Simulation summary

We ran HSE06 on cubic BiCu6AsS8 (space group #216) and found that its calculated electronic band gap is 0.00 eV.
We ran HSE06 on Ca2Zn3Al (space group P63/mmc) and found that its calculated electronic band gap is 0.00 eV.
When a (110) film of CaZnIn4 (about 13 Å thick (on the ordered crystal's own axes)) is calculated with HSE06, the calculated electronic band gap is 0.00 eV.
When a (11-20)-oriented surface of hexagonal NaSe (space group #194) (film thickness 4.7 Å) is calculated with GW (G0W0 from r2SCAN), the calculated electronic band gap is 3.76 eV.
We ran HSE06 on HfFe4Ni (space group F-43m) and found that its calculated electronic band gap is 0.00 eV.
We ran DSH on monoclinic ordered SrCaMg0.5Cd0.5P2 (space group #8) and found that its calculated electronic band gap is 1.98 eV.
When a (100)-oriented surface of orthorhombic CdPb2S3 (space group #44) (film thickness 6.3 Å) is calculated with SCAN+rVV10, the calculated electronic band gap is 0.00 eV.
When a (100)-oriented surface of monoclinic Ga2La5 (space group #15) (film thickness 8.0 Å) is calculated with HSE06, the calculated electronic band gap is 0.00 eV.
When a (100)-oriented surface of orthorhombic CsO2Cl (space group #63) (film thickness 6.5 Å) is calculated with HSE06, the calculated electronic band gap is 4.34 eV.
When the (11-20) surface of BaYPt2P2 (space group P-3m1) (8.2 Å film) is calculated with PBEsol, the calculated electronic band gap is 0.00 eV.
We ran PBEsol on the (110) surface of Ti3W2Zn (space group P4/mmm) (6.7 Å film) and found that its calculated electronic band gap is 0.00 eV.
Experiment gives bulk PbSnO3 (Fd-3m) a band gap of 2.8 eV (powder, UV-vis diffuse reflectance). We ran HSE06 on the (11-20) surface of PbSnO3 (space group R-3) (8.2 Å film) and found that its calculated electronic band gap is 4.16 eV.
When monoclinic In8Al2As8BiSb (space group #6) is calculated with HSE06, the calculated electronic band gap is 0.16 eV.
We ran r2SCAN+rVV10 on the (100) surface of LiO3 (space group Imm2) (6.8 Å film) and found that its calculated electronic band gap is 0.00 eV.
Measurements on HfS2 (phase not stated) find a band gap of 1.96 eV (single crystal, 298 K, indirect, E perpendicular to c, optical transmission). When monoclinic HfS2 (space group #12) is calculated with rVV10, the calculated electronic band gap is 0.93 eV.
We ran HSE06 on a (100)-oriented surface of orthorhombic GdSr2O4 (space group #55) (film thickness 6.1 Å) (remark: doubtful: the cells may be in different spin or electronic states, so their differences needn't come from the stated change) and found that its calculated electronic band gap is 0.46 eV.
When a (100)-oriented surface of orthorhombic Mo4TaTi (space group #65) (film thickness 4.4 Å) is calculated with HSE06, the calculated electronic band gap is 0.00 eV.
When a (100)-oriented surface of orthorhombic Mo2WTa3 (space group #65) (film thickness 4.6 Å) is calculated with HSEsol+SOC, the calculated electronic band gap is 0.00 eV.
When monoclinic VGe2O6 (space group #15) is calculated with HSE06 (remark: doubtful), the calculated electronic band gap is 2.63 eV.
When the (111) surface of Li2PtH6 (space group Fm-3m) (3.8 Å film) is calculated with HISS, the calculated electronic band gap is 5.36 eV.
When a (100)-oriented surface of tetragonal TlFe2Se2 (space group #139) (film thickness 5.4 Å) is calculated with HSE06, the calculated electronic band gap is 0.00 eV.
We ran r2SCAN+D3(BJ)+SOC on orthorhombic ordered Hg0.5Zn0.5S (space group #31) and found that its calculated electronic band gap is 0.85 eV.
We ran HSE06 on tetragonal NiIrSi (space group #129) and found that its calculated electronic band gap is 0.00 eV.
We ran HSE06 on cubic SnNiPtSc (space group #216) and found that its calculated electronic band gap is 0.00 eV.
We ran MS1 on a (11-20)-oriented surface of rhombohedral ordered Mg0.4Zn0.6S0.6Te0.4 (space group #160) (film thickness 8.2 Å) and found that its calculated electronic band gap is 2.56 eV.
We ran r2SCAN+SOC on a (110)-oriented surface of tetragonal GaPdY2 (space group #123) (film thickness 4.9 Å) and found that its calculated electronic band gap is 0.00 eV.
Experimentally, bulk TiSi (Pnma) has a band gap of 0 eV (metallic, no gap). When the (010) surface of TiSi (space group Cmcm) (18.6 Å film) is calculated with HSE12s, the calculated electronic band gap is 0.00 eV.
We ran HSE06 on the (100) surface of Mn2Fe5Co (space group I4mm) (3.9 Å film) and found that its calculated electronic band gap is 0.00 eV.
We ran HSE06 on the (100) surface of RbNaO (space group P4/nmm) (10.1 Å film) and found that its calculated electronic band gap is 1.89 eV.
As measured, Nb2O5 (amorphous) has a band gap of 3.4 eV. We ran DSH on Nb2O5 (space group Pmmn) and found that its calculated electronic band gap is 4.82 eV.
When a (100)-oriented surface of orthorhombic Cd3SSeTe (space group #44) (film thickness 6.5 Å) is calculated with HSE06@PBE, the calculated electronic band gap is 1.95 eV.
When monoclinic NiZrHfSi3 (space group #6) is calculated with r2SCAN, the calculated electronic band gap is 0.00 eV.